Simulation summary

When Ba2SiO4 (Pnma) is measured, the volume is 15.84 Å³/atom (diffraction). With DFT-PBE, we obtain for orthorhombic barium orthosilicate a cell volume per atom of 16 Å3/atom.

Experimentally, FeSe (P4/nmm) has a volume of 19.65 Å³/atom (293 K, diffraction). Calculations on beta-iron selenide (P4/nmm) with revPBE yield a cell volume per atom of 30 Å3/atom.

As measured, Sn3N4 (Fd-3m) has a band gap of 1.55 eV (γ, spinel). With DD-RSH-CAM with spin-orbit coupling, we obtain for spinel tin nitride (Fd-3m) (with r2SCAN cell and atomic positions) a calculated direct band gap of 1.66 eV.

When SmFeO3 (Pnma) is measured, the optical gap is 2.06 eV. With PBE+D3, we obtain for orthoferrite SmFeO3 (Pnma) (remark: 4f levels left out) a calculated bandgap energy of 0.6 eV.

With DFT-PBE, we obtain for rubidium iron molybdate (P-3m1) (remark: without LO-TO splitting) a maximum zone-center phonon frequency (no LO-TO splitting) of 929 cm-1.

Calculations on Ga2SnGeS6 (Fdd2) with r2SCAN+D3 yield a formation energy of -0.6 eV/atom.

Calculations on Ag2VI3O11 (Pbca) with r2SCAN0 yield a formation energy of -0.7 eV/atom.

In experiments on TmPt3 (Pm-3m), a = 4.042 Å (ordered Cu3Au type). Calculations on L12 TmPt3 with AM05 yield a unit-cell edge length a of 4.022 Å.

In experiments on ZrW2O8 (P213), the bulk modulus is 75.5 GPa (alpha, cubic, single crystal, 300 K, pulse-echo ultrasound). With r2SCAN0, we obtain for cubic zirconium tungstate (P213) a bulk modulus B of 106 GPa.

When PrNi5 (P6/mmm) is measured, the volume is 14.12 Å³/atom (diffraction). With DFT-PBEsol, we obtain for PrNi5 (P6/mmm) a cell volume per atom of 14 Å3/atom.

As measured, La2Ti2O7 (P21) has a band gap of 3.8 eV (monoclinic perovskite). Calculations on La2Ti2O7 (P21) (on the r2SCAN structure) with an optimally tuned hybrid with spin-orbit coupling yield a calculated bandgap energy of 4.8 eV.

Experiment gives Li2CdGeS4 (Pmn21) a = 7.737, b = 6.85, c = 6.369 Å (single crystal, 295 K, single-crystal X-ray diffraction, on the paper's own axes). With PBE0, we obtain for Li2CdGeS4 (Pmn21) a unit-cell edge length a of 7.771 Å, a b-axis length of 6.859 Å and a c lattice constant of 6.401 Å.

Calculations on hexagonal FeGe (P6/mmm) with vdW-DF-cx yield a formation energy of -0.2 eV/atom.

Experiment gives CdP4 (P21/c) a = 5.27, b = 5.19, c = 7.66 Å (X-ray diffraction, on the paper's own axes). Calculations on cadmium tetraphosphide (P21/c) with DFT-r2SCAN yield a c lattice constant of 7.669 Å and an angle β between lattice vectors a and c of 99.51 degrees.

Experiment gives SrCu2O2 (I41/amd) a = 5.469, c = 9.826 Å (powder). With rVV10, we obtain for the strontium copper oxide SrCu2O2 (I41/amd) a unit-cell edge length a of 5.537 Å and a c lattice constant of 9.890 Å.

When Mg(OH)2 (P-3m1) is measured, the highest zone-centre phonon is 3698 cm⁻¹ (brucite, powder, FTIR). With MS2, we obtain for brucite magnesium hydroxide (P-3m1) (remark: without LO-TO splitting) a maximum zone-center phonon frequency (no LO-TO splitting) of 3774 cm-1.

Measurements on MnAs (P63/mmc) find a = 3.72 Å (hP4). Calculations on hexagonal manganese arsenide with DFT (LDA) yield a unit-cell edge length a of 3.372 Å and a c lattice constant of 5.543 Å.

In the lab, TiRh (P4/mmm) shows a = 4.173 Å (CuAu type). With MS2, we obtain for tetragonal TiRh a unit-cell edge length a of 2.925 Å and a c lattice constant of 3.417 Å.

Experimentally, HfRu (Pm-3m) has a = 3.225 Å (diffraction). Calculations on B2 HfRu (Pm-3m) with DFT (LDA) yield a unit-cell edge length a of 3.182 Å.

When OsO2 (P42/mnm) is measured, a = 4.51, c = 3.19 Å (tetragonal). With optB88-vdW, we obtain for rutile-type osmium dioxide a unit-cell edge length a of 4.499 Å and a c lattice constant of 3.220 Å.

When ZnGeP2 (I-42d) is measured, the band gap is 2.0 eV (single crystal, absorption edge and electroreflectance). With G₀W₀@HSE06, we obtain for chalcopyrite zinc germanium phosphide (with r2SCAN cell and atomic positions) a calculated bandgap energy of 2.1 eV.

Calculations on BaNiF4 (Cmc21) with PBE+D3 yield an ion-clamped dielectric constant of 3.05.

Experiment gives SnO2 (P42/mnm) a C33 of 449.6 GPa (cassiterite (rutile structure), 298 K), a C44 of 103.1 GPa (cassiterite (rutile structure), 298 K) and a C66 of 207.4 GPa (cassiterite (rutile structure), 298 K). With B3LYP, we obtain for tetragonal rutile tin dioxide an elastic stiffness c33 of 426 GPa, an elastic stiffness c44 of 96.2 GPa and an elastic stiffness c66 of 194 GPa.

Experimentally, YPtSb (F-43m) has a band gap of 0.16 eV (high-temperature resistivity). With TASK, we obtain for YPtSb (F-43m) (on the r2SCAN structure) a calculated bandgap energy of 0.5 eV.

Calculations on spinel CdIn2O4 (Fd-3m) with PBE0 yield a calculated direct band gap of 3.31 eV.

With r2SCAN0, we obtain for bismuth silicon oxide (I23) a calculated direct band gap of 5.02 eV.

Experiment gives RbOs2O6 (Fd-3m) a volume of 14.34 Å³/atom (2 K, diffraction). Calculations on RbOs2O6 (Fd-3m) with revTPSS yield a cell volume per atom of 15 Å3/atom.

As measured, Li2In2SiSe6 (Cc) has a = 12.621, b = 7.379, c = 12.58 Å (single crystal, 296 K, single-crystal diffraction, on the paper's own axes). With DFT-r2SCAN, we obtain for Li2In2SiSe6 (Cc) a unit-cell edge length a of 12.769 Å, a b-axis length of 7.459 Å, a c lattice constant of 12.701 Å and an angle β between lattice vectors a and c of 109.73 degrees.

In the lab, CsSbSe2 (P21/c) shows a volume of 35.65 Å³/atom (diffraction). With vdW-DF-cx, we obtain for CsSbSe2 (P21/c) a cell volume per atom of 35 Å3/atom.

When PrAs (Fm-3m) is measured, a = 6.01 Å (NaCl type, 298 K). With OFR2, we obtain for B1 praseodymium arsenide a unit-cell edge length a of 6.027 Å.

In the lab, CdSe (P63mc) shows a band gap of 1.8 eV (hexagonal). Calculations on hexagonal cadmium selenide (lattice parameters and atomic positions from r2SCAN+rVV10) with HSE06, changed by as much as spin-orbit coupling changes the semilocal one yield a calculated bandgap energy of 1.5 eV.

As measured, CsVO3 (Pbcm) has a = 5.393, b = 12.249, c = 5.786 Å (diffraction, on the paper's own axes). Calculations on CsVO3 (Pbcm) with vdW-DF-cx yield a unit-cell edge length a of 5.402 Å, a b-axis length of 12.147 Å and a c lattice constant of 5.792 Å.